Formula; Space group; System; Theory; Calculated VBM–CBM gap [eV]; observed
HfOS; P2_13; [001] axis strained uniaxially by +3%; HSE06@PBE; 4.02; -
TiCo; Pm-3m; -3.6% uniaxial strain along [111]; BEEF-vdW; 0.00; unstrained TiCo (Pm-3m): band gap 0 eV (a metal, no gap)
Al3AgPr; I4mm; (100) plane strained biaxially by +0.75%; hybrid DFT (HSE06); 0.00; -
tetragonal TiSrO3; -; (110) plane strained biaxially by +0.75%; hybrid DFT (HSE06); 3.32; unstrained TiSrO3 (perovskite, I4/mcm): band gap 3.26 eV (single crystal, 3 K, optical absorption)